{"formula": "wurtzite CdTe", "case": "biaxial ε_∥ = +1.6%, (10-10) plane", "xc": "MACE-MPA-0+D3(BJ) (machine-learned potential)", "volume per atom [Å³/atom]": 35.6, "expt.": "unstrained CdTe (F-43m): volume = 34.01 Å³/atom (diffraction)"}
{"formula": "La2Sc3GaN6", "sg": "Pm", "xc": "DFT-PBEsol", "volume per atom [Å³/atom]": 13.1}
{"formula": "PdSn3", "sg": "Pmmn", "case": "biaxial ε_∥ = +1%, (001) plane", "xc": "DFT-PBEsol", "volume per atom [Å³/atom]": 23.0, "expt.": "unstrained PdSn3 (Cmce): volume = 22.45 Å³/atom (diffraction)"}
{"formula": "La2Pd3CuIn4", "sg": "P-4m2", "xc": "DFT-PBEsol", "volume per atom [Å³/atom]": 22.0}
{"formula": "La2Rh4FeBi3", "sg": "P-4m2", "xc": "DFT-PBEsol", "remark": "not the ground state", "volume per atom [Å³/atom]": 21.4}
{"formula": "B2 SrO", "case": "at p = 10 GPa", "xc": "r²SCANh", "volume per atom [Å³/atom]": 13.8, "expt.": "SrO (Fm-3m) at ambient pressure: volume = 17.18 Å³/atom (diffraction)"}
{"formula": "In2Al2BP5", "sg": "Cm", "case": "biaxial ε_∥ = +2.4%, (010) plane", "xc": "GFN1-xTB (tight binding)", "volume per atom [Å³/atom]": 21.7}
{"formula": "tetragonal WO3", "sg": "P4/ncc", "case": "+2.4% uniaxial strain along [100]", "xc": "DFT-PBEsol", "volume per atom [Å³/atom]": 14.0, "expt.": "unstrained WO3 (P4/ncc): volume = 13.74 Å³/atom (diffraction)"}
{"formula": "Au3Ni4", "sg": "C2/m", "xc": "PET-OMat-S (machine-learned potential)", "volume per atom [Å³/atom]": 13.8}
{"formula": "Ac2SiBr2", "sg": "P-3m1", "xc": "rev-vdW-DF2", "volume per atom [Å³/atom]": 35.9}
{"formula": "C6H4BCl3N2Se", "sg": "C2/m", "case": "at p = 4.5 GPa", "xc": "rVV10", "volume per atom [Å³/atom]": 11.8, "expt.": "C6H4BCl3N2Se (C2/m) at ambient pressure: volume = 14.43 Å³/atom (296 K, diffraction)"}
{"formula": "ordered Ba0.5Sr0.5Zn", "sg": "R3m", "xc": "MACE-MPA-0 (machine-learned potential)", "volume per atom [Å³/atom]": 37.4}
{"formula": "MgHgSn2O6", "sg": "R3", "xc": "hybrid DFT (HSE06)", "volume per atom [Å³/atom]": 12.3}
{"formula": "B1 LaN", "case": "at p = 6 GPa", "xc": "DFT (LDA)", "volume per atom [Å³/atom]": 17.0, "expt.": "LaN (Fm-3m) at ambient pressure: volume = 18.62 Å³/atom (diffraction)"}
{"formula": "Ga2Se2S", "sg": "R3m", "xc": "r²SCAN+rVV10", "volume per atom [Å³/atom]": 22.0}
{"formula": "Co3Ni2", "sg": "P4/mmm", "xc": "DFT (r2SCAN)", "volume per atom [Å³/atom]": 10.7}
{"formula": "AgCNS", "sg": "C2/c", "xc": "DFT (r2SCAN)", "volume per atom [Å³/atom]": 17.8, "expt.": "volume = 18.00 Å³/atom (293 K, diffraction)"}
{"formula": "RuBi4Br2", "sg": "I4/m", "xc": "rev-vdW-DF2", "remark": "doubtful: the cell's symmetry or starting geometry may have kept it from a lower structure", "volume per atom [Å³/atom]": 31.4}
{"formula": "Ba2CuNi3P8", "sg": "P-4m2", "xc": "GAM", "volume per atom [Å³/atom]": 17.8}
{"formula": "Sr2GePtO6", "sg": "Fm-3m", "xc": "PET-OMAD-S (machine-learned potential)", "volume per atom [Å³/atom]": 11.7}
{"formula": "Ti8AgAuIn6", "sg": "I4/mmm", "xc": "MACE-MPA-0 (machine-learned potential)", "volume per atom [Å³/atom]": 18.6}
{"formula": "NiTi", "sg": "P31m", "case": "at p = 2 GPa", "xc": "EAM (force field)", "remark": "doubtful", "volume per atom [Å³/atom]": 13.9, "expt.": "NiTi (P21/m) at ambient pressure: volume = 13.70 Å³/atom (diffraction)"}
{"formula": "Cu3In2", "sg": "P-3m1", "xc": "DFT-PBEsol", "volume per atom [Å³/atom]": 16.4}
{"formula": "Sr3HfFeRuO9", "sg": "P3m1", "xc": "MACE-MPA-0 (machine-learned potential)", "volume per atom [Å³/atom]": 13.1}